Simulation summary

rhombohedral CdZn6Te7 [R3m] | HISS+SOC | computed widest gap near the Fermi level 1.880 eV | computed gap between filled and empty levels 1.880 eV
triclinic InNH5OF4 [P-1], neutral F vacancy (VF) (site 4 of 4), calculated in a cell of 24 atoms | HSE | computed widest gap near the Fermi level 4.116 eV | computed gap between filled and empty levels 1.178 eV | net spin moment of the cell 1 μB | largest spin moment on one atom 0.421 μB
tetragonal ordered Si0.5Ge0.5 [P4_122] | DSH | computed widest gap near the Fermi level 0.944 eV | computed gap between filled and empty levels 0.944 eV; vs measured: Si0.5Ge0.5 (alloy, amorphous): optical gap 1.43 eV (film, hydrogenated a-Si,Ge:H, about 50 at.% Ge, magnetron sputtered, Tauc plot)
MgHg3Zn2S6 [Cm], neutral S vacancy (next to 3 Hg and 1 Mg), 36-atom cell | HSE | computed widest gap near the Fermi level 2.292 eV | computed gap between filled and empty levels 2.292 eV
tetragonal CaMoO4 [I4_1/amd], neutral Mo vacancy (VMo), calculated in a cell of 48 atoms | DD-RSH-CAM | computed widest gap near the Fermi level 3.468 eV | computed gap between filled and empty levels 3.468 eV | net spin moment of the cell 6 μB | largest spin moment on one atom 1.507 μB; vs measured: undoped CaMoO4 (I41/a): band gap 3.87 eV (powder, optical band gap)
rhombohedral NiCr2TiO6 [R3], Zr-on-Ti substitution (ZrTi), 1/4 substitution | HSE | computed widest gap near the Fermi level 3.889 eV | computed gap between filled and empty levels 3.889 eV | net spin moment of the cell 16 μB | largest spin moment on one atom 2.631 μB
tetragonal YSc2In3N6 [P4/mmm] | HSE | computed widest gap near the Fermi level 1.369 eV | computed gap between filled and empty levels 1.369 eV
CaPdF4 [I4/mcm] | r²SCAN | computed widest gap near the Fermi level 2.486 eV | computed gap between filled and empty levels 1.479 eV
Ge-I | HSE | computed widest gap near the Fermi level 1.034 eV | computed gap between filled and empty levels 1.034 eV
monoclinic BaRuO4 [P2_1/c], N-on-O substitution (NO) (site 4 of 4), 1/16 substitution | HSE | computed widest gap near the Fermi level 1.767 eV | computed gap between filled and empty levels 1.767 eV | net spin moment of the cell 7 μB | largest spin moment on one atom 0.942 μB
Li3NbO4 [I-43m], Cd substituting for Li, 1 in 12 | HISS | computed widest gap near the Fermi level 3.093 eV | computed gap between filled and empty levels 2.371 eV | net spin moment of the cell 1 μB | largest spin moment on one atom 0.503 μB
trigonal Cs2CoS2F [P-3m1], Tl-on-Cs substitution (TlCs), 1/8 substitution | MS0 | computed widest gap near the Fermi level 1.483 eV | computed gap between filled and empty levels 1.483 eV